We ran PET-MAD-S 1.6 (machine-learned potential) on U<sub>2</sub>Nb (P6/mmm, no. 191) and found that its E<sub>f</sub> is -0.04 eV/atom.
We ran DFT (PBEsol) on MoRhCo<sub>6</sub> (P4/mmm, no. 123) and found that its DOS near E<sub>F</sub> (about ±0.2 eV) is 1.272 states/eV per atom, its spin polarisation in the vicinity of the Fermi level is -18.17 % and its largest atomic spin magnetic moment is 1.290 Bohr magnetons.
We ran r2SCAN meta-GGA on YbPdAs (P-62m, no. 189) (remark: doubtful: the pseudopotential, basis or grid may have caused an error) and found that its density is 10.41 g/cm3, its average nearest-neighbor distance is 2.731 Å and its distance from Pd to its farthest first-shell neighbor is 3.266 Å.
We ran PBEsol+DMFT on SrFeAlSe<sub>4</sub> (P4/nbm, no. 125) and found that its largest long-lived d-shell local moment in the paramagnetic state is 3.276 Bohr magnetons and its largest instantaneous d-shell moment m<sub>inst</sub> is 3.376 Bohr magnetons.
When GeI<sub>3</sub> (R-3, no. 148) is calculated with GW (G0W0@r2SCAN), the calculated band-gap energy is 3.91 eV.
We ran DD-RSH-CAM on 2H-gallium phosphide (external pressure of 6 GPa) and found that its calculated band-gap energy is 2.18 eV. In the lab, GaP (wurtzite, P63mc) shows a band gap of 2.13 eV (nanostructure, 4 K).
We ran MS-B86bl on dichromium nitride (P4<sub>2</sub>/mnm, no. 136) and found that its E<sub>f</sub> is -0.03 eV/atom. Measurements on Cr2N (P-31m) find a formation enthalpy of -125.52 kJ/mol (single crystal, 298.15 K, adopted from combustion calorimetry and nitrogen equilibrium pressures).
When La<sub>2</sub>RhCuB<sub>2</sub>N<sub>2</sub> (P-4m2, no. 115) is calculated with PET-OMat-S (machine-learned potential), the G<sub>H</sub> is 67.01 GPa, the Hill-averaged Young's modulus is 174.6 GPa, the C11 is 207.1 GPa, the C12 is 133.3 GPa, the C13 is 97.16 GPa and the C33 is 261.2 GPa.
We ran mBEEF on manganese hexafluorozirconate (R-3, no. 148) and found that its atomic volume is 17.4 A^3/atom.
We ran DFT-LDA on ScTaS<sub>4</sub> (P2/m, no. 10) (+0.8% biaxial strain parallel to (100)) and found that its atomic volume is 19.5 A^3/atom.
When Mo6SnPb (Pm-3) (+0.75% biaxial strain in the (001) plane) is calculated with r2SCAN meta-GGA, the density is 10.99 g/cm3, the average nearest-neighbor distance is 2.613 Å, the smallest first-neighbour distance of tin is 2.852 Å, the distance from Sn to its farthest first-shell neighbor is 2.876 Å and the ε<sub>⊥</sub> (normal to the (001) plane) is -0.514 %.
We ran BEEF-vdW on KYZnCl<sub>6</sub> (P312, no. 149) (remark: without LO-TO splitting) and found that its maximum zone-center phonon frequency (no LO-TO splitting) is 258 cm^-1.
We ran r2SCAN meta-GGA on TaWHf<sub>2</sub>C<sub>4</sub> (C2/m, no. 12) and found that its E<sub>f</sub> is -0.77 eV/atom.
When Cr3Zn3O8 (R-3m) is calculated with HSE06 hybrid DFT, the total magnetic moment per atom is 0.57 μB per atom.
We ran optB88-vdW on L10 PtFe (P4/mmm) (remark: not the ground state) and found that its DOS near E<sub>F</sub> (about ±0.4 eV) is 1.256 states/eV per atom and its largest atomic spin magnetic moment is 2.879 Bohr magnetons. As measured, it has an ordered moment of 2.8 μB (for Fe, by neutron diffraction, on a bulk sample).
We ran DFT (PBEsol) on α-diplatinum silicide (+1.2% biaxial strain parallel to (100)) and found that its atomic volume is 15.5 A^3/atom. When unstrained Pt2Si (I4/mmm) is measured, the volume is 15.49 Å³/atom (diffraction).